First-principles data

compound & symmetry & case & theory & remark & result & experiment \\
\hline
β-SnS & Cmcm & +2% biaxial strain in the (010) plane & LMBJ & - & mean electron mass 0.27 electron masses & unstrained SnS (orthorhombic, Pnma): electron mass 0.45 m_e (density-of-states) \\
monoclinic Ti4Mo3 & #8 & at 15 GPa & r2SCAN & - & lattice constant a 9.773 Å; lattice constant b 3.101 Å; lattice constant c 6.975 Å; density 7.628 g/cm³; mean distance to the nearest neighbour 2.601 Å; shortest distance from Mo to its first shell of neighbours 2.542 Å & - \\
cubic CrZn3Se4 & #215 & spins alternating (111) planes & r2SCAN & doubtful: it includes the strain energy of another functional's geometry & energy relative to the ferromagnetic start 7.30 meV per Cr atom & - \\
PbWO4 & I41/amd & - & vdW-DF2 & - & theoretical smallest direct gap 3.710 eV & PbWO4 (I41/a): band gap 4.7 eV (thermoluminescence and photocurrent) \\
monoclinic Ca2SrAl2As4 & #12 & - & PBEsol & - & lattice constant a 15.59 Å; lattice constant b 4.026 Å; lattice constant c 7.364 Å; density 3.988 g/cm³; mean distance to the nearest neighbour 2.658 Å; β of the conventional cell 110.1 ° & - \\
tetragonal ordered LaP0.2Sb0.8 & #139 & +3.6% biaxial strain in the (001) plane & GAM & - & energy relative to the unstrained cell 22.53 meV/atom; mean in-plane stress, positive in tension 3.124 GPa & - \\
rhombohedral Cd2InSbO6 & #146 & +1.5% uniaxial strain along [0001] & PBEsol & - & mean electron mass 0.15 electron masses & - \\
orthorhombic ZrRhPdPt & #47 & - & PBEsol & - & lowest optical phonon at the zone centre (negative if imaginary) 132.6 cm⁻¹ & - \\
monoclinic Cd3S2Se & #15 & - & PBEsol & - & density 6.447 g/cm³; mean distance to the nearest neighbour 2.697 Å; lattice constant a 6.725 Å; lattice constant b 11.63 Å; lattice constant c 6.709 Å; β of the conventional cell 109.4 ° & - \\
rhombohedral Fe2Se3 & #167 & - & r2SCAN & - & density of states within about 0.2 eV of the Fermi level 0.516 states/eV per atom & - \\
Pd2CuSn & P4/mmm & - & PBEsol & - & elastic Debye temperature 300.5 K & - \\
In5Ga2PSb6 & R3m & -1% biaxial strain in the (0001) plane & r2SCAN & - & lattice constant a 4.444 Å; lattice constant c 77.46 Å; density 5.548 g/cm³; mean distance to the nearest neighbour 2.689 Å; shortest distance from In to its first shell of neighbours 2.665 Å; longest distance from In to its first shell of neighbours 2.845 Å & - \\
monoclinic Hf2CoAl4 & #8 & - & PET-OMat-S (machine-learned potential) & - & shear modulus (Hill average) 41.08 GPa; Young's modulus (Hill average) 108.8 GPa; Poisson's ratio (Hill average) 0.324; longitudinal speed of sound in a polycrystal 4.609 km/s; transverse speed of sound in a polycrystal 2.352 km/s; elastic Debye temperature 306.7 K & - \\
orthorhombic InGa3Al2N6 & #21 & -1% biaxial strain in the (001) plane & r2SCAN & - & theoretical smallest direct gap 2.265 eV & - \\
trigonal Ta3Mn5Co3Zn & #156 & - & r2SCAN & doubtful: it includes the strain energy of another functional's geometry & energy of formation 0.01 eV per atom & - \\
tetragonal MgScZr & #107 & - & PBEsol & - & volume 22.6 Å³ per atom & - \\
orthorhombic Ba2La2S5 & #46 & - & BLYP & - & hole mass (harmonic mean over directions) 0.716 m_e & - \\
rhombohedral PbSi7C3Ge5 & #160 & at 4 GPa & r2SCAN & - & volume 17.4 Å³ per atom & - \\
monoclinic Al3GaNPAs2 & #8 & - & LAK & - & onset of strong absorption (10 per μm) 2.995 eV; reflectance at 589 nm 25.60 %; refractive index at 589 nm 3.047; extinction coefficient at 589 nm 0.072; refractive index at 193 nm 2.069; extinction coefficient at 193 nm 2.477 & - \\
orthorhombic SeOH2 & #29 & - & LDA & doubtful: it relaxed to a cell whose proportions differ from the given one's by over 8% & mean electron mass 0.36 electron masses & - \\
monoclinic In4SiO8 & #12 & - & PBEsol & - & volume 13.0 Å³ per atom & - \\
rhombohedral ordered ScSb0.5As0.5 & #166 & - & r2SCAN & - & density 5.183 g/cm³; mean distance to the nearest neighbour 2.804 Å; lattice constant a 3.998 Å; lattice constant c 19.90 Å; mean distance from the Sb site to its 6 nearest neighbours 2.924 Å & - \\
CuZrF6 & P-3 & - & rev-vdW-DF2 & - & density of states within about 0.4 eV of the Fermi level 0.280 states/eV per atom; spin polarisation near the Fermi level -96.59 %; largest spin moment on one atom 0.723 μB & - \\
orthorhombic Cu4CdHgI8 & #38 & - & r2SCAN+D3(BJ) & - & mean electron mass 0.32 electron masses & - \\
Pd2Cd & P63/mmc & - & r2SCAN & - & volume 16.6 Å³ per atom & - \\
monoclinic TiPd2Ag4 & #12 & - & PBEsol & - & energy of formation -0.18 eV per atom & - \\
LaYO3 & R-3 & +1.5% biaxial strain in the (11-20) plane, other dimensions held & r2SCAN & - & mean electron mass 0.61 electron masses & - \\
IrCu2Ni & I4/mmm & -1.6% biaxial strain in the (100) plane & PBEsol+DMFT & - & largest lasting moment of a d shell in the paramagnet 0.271 μB; largest instantaneous moment of a d shell 1.026 μB; mass enhancement of the quasiparticles 1.328 & - \\
trigonal VTaNbN3 & #156 & at 3 GPa & r2SCAN & - & theoretical band gap 0.00 eV & - \\
orthorhombic Mn2Fe3Sn3 & #47 & - & PBEsol+DMFT & - & largest lasting moment of a d shell in the paramagnet 3.351 μB; largest instantaneous moment of a d shell 3.534 μB & - \\
rhombohedral Rb2Au6SnSi & #160 & - & PBEsol & - & volume 25.0 Å³ per atom & - \\
TiAl3-type Pd3In & - & - & SOGGA & - & reflectance at 589 nm 63.07 %; refractive index at 589 nm 2.454; extinction coefficient at 589 nm 3.828; refractive index at 193 nm 1.419; extinction coefficient at 193 nm 1.400 & - \\